Calculated properties

Ac$_{2}$OH$_{4}$ in R$\bar{3}$m was studied in TM, where its V/N equals 14 Å³ per atom.

Sr$_{2}$Ni$_{6}$Sn in C2/m (-1% uniaxial deformation along [100]) was studied in DFT-r2SCAN, where its V/N equals 17 Å³ per atom.

Within DFT-r2SCAN, ZrCrAl6 in P4/mmm (remark: doubtful) is found to have a V/N of 16 Å³ per atom.

As measured, AgTaO3 (R3c) has a volume of 12.10 Å³/atom (diffraction). Within DFT (LDA), cubic silver tantalate is found to have a V/N of 12 Å³ per atom.

Experimentally, Ni3S4 (Fd-3m) at ambient pressure has a volume of 15.10 Å³/atom (diffraction). polydymite (trinickel tetrasulfide) (at 4 GPa) was studied in DFT-r2SCAN, where its V/N equals 14 Å³ per atom.

LuMn$_{2}$Sn$_{2}$ in I4/mmm was studied in HISS (remark: not the ground state), where its V/N equals 23 Å³ per atom.

AgCNSe in Pnnm (biaxial ε$_{∥}$ = -1.2%, (010) plane) was studied in DFT-PBEsol, where its V/N equals 21 Å³ per atom.

Within DFT-PBEsol, HfZr$_{2}$CoNi$_{2}$Al$_{3}$ in Amm2 (biaxial ε$_{∥}$ = +2%, (001) plane) is found to have a V/N of 16 Å³ per atom.